Formula & Symmetry & System & Functional & Remark & Result & expt. \\
\hline
Ni2Co3Fe2 & R3m & (11-20) face, film 3.7 angstroms in thickness & DFT-PBEsol & - & near-Fermi-level density of states (DOS, window half-width ≈ 0.2 eV) 1.262 states/eV per atom; spin polarisation near the Fermi level -76.10 %; largest local magnetic moment (spin contribution) 2.916 Bohr magnetons & - \\
Al4RhIr3 & I4/mmm & Zn replacing Al (ZnAl), on 1 of 16 sublattice sites & SG4 & doubtful: it includes the strain energy of another functional's geometry & ΔE_sub 0.91 eV & - \\
ZnV2O4 & P3m1 & - & PBEsol+SOC & - & near-Fermi-level density of states (DOS, window half-width ≈ 0.4 eV) 0.595 states/eV per atom; largest local magnetic moment (spin contribution) 1.881 Bohr magnetons; maximum absolute local orbital moment 0.042 Bohr magnetons & ZnV2O4 (Fd-3m): ordered moment = 0.65 μB (for V, in the slightly tetragonal phase below 51 K, at 1.8 K, by neutron diffraction, on a powder) \\
TlRbS5 & Cm & neutral S vacancy (VS) (site 1 of 3), pure-element reservoirs, 28-atom supercell & DFT (LDA) & doubtful: it includes the strain energy of another functional's geometry & defect formation enthalpy ΔH_f 0.42 eV & - \\
Ni11CoFe4 & P4/mmm & Pd replacing Ni (PdNi) (site 1 of 4), 4.55% Pd doping & DFT (r2SCAN) & - & near-Fermi-level density of states (DOS, window half-width ≈ 0.4 eV) 0.577 states/eV per atom; spin polarisation near the Fermi level -55.08 %; total spin moment per cell 43.32 Bohr magnetons; largest local magnetic moment (spin contribution) 3.229 Bohr magnetons & - \\
LaY4Se5 & R-3m & (11-20) surface, 4.0 Å film & hybrid DFT (HSE06) & - & near-Fermi-level density of states (DOS, window half-width ≈ 0.2 eV) 0.592 states/eV per atom & - \\
Al4Ga3Ba2Ge & P-4m2 & - & SG4 & - & mean atomic volume 22.0 Å³/atom & - \\
Ca3Sr4 & - & (110)-oriented film, ≈10-Å-thick layer, film plane {110} in the underlying cubic frame, outermost Ca exchanged for Ba & hybrid DFT (HSE06) & - & vacuum work function 2.54 eV & - \\
ordered In0.5Ga0.5As0.5Sb0.5 & Pmn21 & Pb replacing Ga (PbGa), on 1 of 8 sublattice sites & hybrid DFT (HSE06) & - & calculated energy gap between occupied and unoccupied states 0.000 eV & - \\
UKF6 & R-3 & (11-20) face, film 11.5 angstroms in thickness & PBEsol+SOC & - & net magnetic moment μ 0.10 Bohr magnetons per atom & - \\
ordered Ga1.5Al1.5NP2 & Pm & Pb replacing Ga (PbGa) (next to 3 N), on 1 of 6 sublattice sites & PBEsol+D3 & - & calculated energy gap between occupied and unoccupied states 0.000 eV & - \\
CuPdHf4 & P4/mmm & - & DFT (r2SCAN) & - & E_f -0.33 eV per atom & - \\
PdMg2 & I41/amd & neutral Pd vacancy (VPd), 48 atoms per supercell & DFT-PBEsol & - & near-Fermi-level density of states (DOS, window half-width ≈ 0.4 eV) 0.398 states/eV per atom & - \\
Nb3Si2 & P4/mbm & (100) surface, 6.7 Å film & hybrid DFT (HSE06) & doubtful: it includes the strain energy of another functional's geometry & surface formation energy 2.81 J m-2 & - \\
CuLi4Cl5 & R3m & Mg replacing Li (MgLi) (site 3 of 4), on 1 of 16 sublattice sites & DFT (r2SCAN) & doubtful: the moment doesn't fit the electron count, so bands are partly filled on this k-mesh & calculated largest gap near E_F 1.640 eV; calculated energy gap between occupied and unoccupied states 0.000 eV & - \\
NiS2 & P21/c & two-dimensional structure, 1 layer thick & HSE06+BSE & - & lowest direct exciton binding energy 0.978 eV; spectral position of the lowest-energy bright exciton 2.086 eV & - \\
CoIr & P-3m1 & (10-10) face, film 4.6 angstroms in thickness & HISS & - & near-Fermi-level density of states (DOS, window half-width ≈ 0.2 eV) 0.362 states/eV per atom; spin polarisation near the Fermi level 19.35 %; largest local magnetic moment (spin contribution) 2.257 Bohr magnetons & - \\
ordered Cs0.25Rb0.75ScS2 & R3m & - & DFT-PBEsol & - & elastic-constant Debye temperature T_D 329.2 K & - \\
Co7Cr & Fm-3m & - & DFT-PBEsol & doubtful & near-Fermi-level density of states (DOS, window half-width ≈ 0.4 eV) 1.317 states/eV per atom; spin polarisation near the Fermi level -37.84 %; largest local magnetic moment (spin contribution) 1.607 Bohr magnetons & - \\
TaNbW6 & Imm2 & - & BEEF-vdW & - & near-Fermi-level density of states (DOS, window half-width ≈ 0.2 eV) 0.361 states/eV per atom & - \\
CaMgAl & P-62m & - & MACE-MPA-0 (machine-learned potential) & doubtful: it relaxed to a cell whose proportions differ from the given one's by over 8% & incompressibility 35 GPa & - \\
ullmannite-type BiIrSe & - & (001) face, film 12.6 angstroms in thickness & hybrid DFT (HSE06) & - & ⟨d_NN⟩ 2.527 Å; slab thickness between the outermost nuclei 11.19 Å; shortest nearest-neighbor distance 2.363 Å & - \\
CuAuO2 & P63/mmc & - & DFT (r2SCAN) & - & mean atomic volume 11.7 Å³/atom & - \\
Pt3Ti & I4/mmm & (100) face, film 7.8 angstroms in thickness & hybrid DFT (HSE06) & doubtful: it includes the strain energy of another functional's geometry & surface formation energy 2.46 J m-2 & - \\
Al5AgNi4 & P4/mmm & (101) face, film 11.3 angstroms in thickness & DFT-PBEsol & - & surface formation energy 2.16 J m-2 & - \\
rock-salt TiN & Fm-3m & Cr replacing Ti (CrTi), on 1 of 16 sublattice sites & PBEsol+DMFT & - & largest local d moment surviving at long times in the paramagnet 2.073 Bohr magnetons; maximum instantaneous local moment of a d shell 2.537 Bohr magnetons & - \\
Zn7Al & P-6m2 & neutral Al vacancy, 48-atom cell & DFT (r2SCAN) & - & near-Fermi-level density of states (DOS, window half-width ≈ 0.4 eV) 0.206 states/eV per atom & - \\
CaIrO3-type MgSiO3 & - & - & vdW-DF-cx & - & calculated largest gap near E_F 5.137 eV; calculated energy gap between occupied and unoccupied states 5.137 eV & MgSiO3 (enstatite, Pbca): band gap = 8.8 eV (300 K, normal-incidence specular reflectance) \\
Zn4CuSc5 & P4/mmm & neutral Cu antisite on the Sc site (CuSc) (site 3 of 3), pure-element reservoirs, 40-atom supercell & DFT-PBEsol & - & defect formation enthalpy ΔH_f 1.01 eV & - \\
VRb2As2 & Ibam & - & r2SCAN+rVV10 & - & largest local magnetic moment (spin contribution) 1.416 Bohr magnetons & - \\
bcc Fe & Im-3m & (110) face, film 9.9 angstroms in thickness & DFT-PBEsol & - & ⟨d_NN⟩ 2.406 Å; slab thickness between the outermost nuclei 7.859 Å; shortest nearest-neighbor distance 2.405 Å & - \\
In4NiPd & Fmmm & Mg replacing In (MgIn), on 1 of 16 sublattice sites & r2SCAN+SOC & - & near-Fermi-level density of states (DOS, window half-width ≈ 0.4 eV) 0.423 states/eV per atom & - \\